Computed values

intermetallic Li₂MgGa (space group R3̄m), (0001)-oriented surface / r²SCAN / work function 2.9 eV
SrBeSi (strontium beryllium silicide) (space group P6₃/mmc), (112̄4)-oriented surface / r²SCAN / work function 3.3 eV
alpha-VIr (space group Cmmm), (201) surface / r²SCAN / work function 4.6 eV
Nb₉Ge₂Sb (space group P3̄c1), (101̄2)-oriented surface / r²SCAN / work function 3.7 eV
intermetallic DyPdAgZn (space group F4̄3m), (210)-oriented surface / GGA-PBEsol / work function 3.8 eV
intermetallic Ta₂Nb₄PtAl (space group Pmmm), (111)-oriented surface / r²SCAN / work function 4.0 eV
Tm₃As₂S₃ (space group I4/mmm), (112)-oriented surface / r²SCAN / work function 3.3 eV
intermetallic Co₄PtGa₅ (space group R3̄m), (101̄4)-oriented surface / r²SCAN / work function 4.7 eV
Hf5Ge3B (space group P63/mcm), (21-30) surface / r²SCAN / work function 4.4 eV
hcp Ag (space group P63/mmc), (20-21) surface / r²SCAN / work function 4.3 eV; vs lab value: Ag (Fm-3m): work function 4.7 eV (clean surface)
TaMo₂Si₆ (tantalum molybdenum silicide) (space group I4/mmm), (105)-oriented surface / r²SCAN / work function 4.8 eV
intermetallic CoCu₂Ga₂ (space group I4/mmm), (103)-oriented surface / r²SCAN / work function 4.5 eV
NbSiSe (space group P4/nmm), (001)-oriented surface / r²SCAN / work function 4.6 eV
RhIrO₄ (rhodium iridium oxide) (space group Cmmm), (010)-oriented surface / r²SCAN / work function 6.2 eV
intermetallic PdGa₂ (space group Fm3̄m), (331)-oriented surface / r²SCAN / work function 4.5 eV
intermetallic PaSn₄ (space group I4/m), (101)-oriented surface / GGA-PBEsol / work function 4.2 eV
Ti5NbTe2 (space group P-4m2), (111) surface / r2SCAN+rVV10 / work function 3.6 eV
α-iron disilicide, (100)-oriented surface / r²SCAN / work function 4.5 eV; vs lab value: FeSi2 (Cmce): work function 4.7 eV (film, ultraviolet photoelectron spectroscopy)
KSbTe (space group P2₁/m), (001)-oriented surface / r2SCAN+rVV10 / work function 3.5 eV
Tm5Pb2Ge2 (space group Cmce), (021) surface / r²SCAN / work function 3.8 eV
ZrTe2S (space group P21/m), (10-1) surface / r2SCAN+D4 / work function 4.4 eV
NbTcB₃ (niobium technetium boride) (space group Cmcm), (111)-oriented surface / r²SCAN / work function 4.5 eV
InTe (space group P63/mmc), (10-10) surface / r2SCAN+rVV10 / work function 4.7 eV
PtAsSe (space group P2₁3), (100)-oriented surface / r2SCAN+rVV10 / work function 5.0 eV